{"formula": "rhombohedral Al3C4Mo", "sg": "R-3m, #166", "xc": "PBEsol", "calculated E_gap [eV]": 0.00}
{"formula": "TiZrVTe6", "sg": "Cm", "xc": "rVV10", "volume per atom [Å^3/atom]": 28.8}
{"formula": "PdCoFe4", "sg": "P4/mmm", "xc": "PBEsol+DMFT", "largest paramagnetic-state d-shell local moment at long times [μB]": 2.306, "maximum instantaneous local moment of a d shell [μB]": 2.630}
{"formula": "rhombohedral AuPd3Sn6", "sg": "R-3m, #166", "xc": "r²SCAN", "volume per atom [Å^3/atom]": 22.2}
{"formula": "rhombohedral ordered Mg0.25Hg0.75S0.5Se0.5", "sg": "R3m, #160", "case": "ε_biax = +2% in the (0001) plane", "xc": "PBEsol", "R(589 nm) [%]": 27.58, "refractive index n (λ = 589 nm)": 2.975, "optical extinction coefficient at a wavelength of 589 nm": 0.795, "refractive index n (λ = 193 nm)": 2.145, "optical extinction coefficient at a wavelength of 193 nm": 1.696}
{"formula": "orthorhombic Br6C18", "sg": "Fdd2, #43", "xc": "r2SCAN+D3(BJ)", "volume per atom [Å^3/atom]": 19.3, "expt.": "volume 19.28 Å³/atom (150 K, diffraction)"}
{"formula": "triclinic C3H5NS2", "sg": "P-1, #2", "xc": "HSE06+D3", "volume per atom [Å^3/atom]": 11.5, "expt.": "volume 11.34 Å³/atom (120 K, diffraction)"}
{"formula": "orthorhombic Mo2C (dimolybdenum carbide)", "sg": "Pnma, #62", "xc": "OFR2", "R(589 nm) [%]": 55.50, "refractive index n (λ = 589 nm)": 3.781, "optical extinction coefficient at a wavelength of 589 nm": 3.336, "refractive index n (λ = 193 nm)": 1.887, "optical extinction coefficient at a wavelength of 193 nm": 2.536}